Computed values

zinc-blende GaSb was studied in r2SCAN+D3(BJ) (remark: doubtful: it includes the strain energy of another functional's geometry), where its formation energy from the elements equals -0.22 eV per atom. Experimentally, it has a formation enthalpy of -41.9 kJ/mol.
The point defect Zr<sub>Nb</sub> (site 1 of 2) in AlNbHfC (space group P-6m2) (25% Zr) was studied in r2SCAN, where its density of states N(E) averaged over approximately E<sub>F</sub> ± 0.4 eV equals 0.314 states/eV per atom.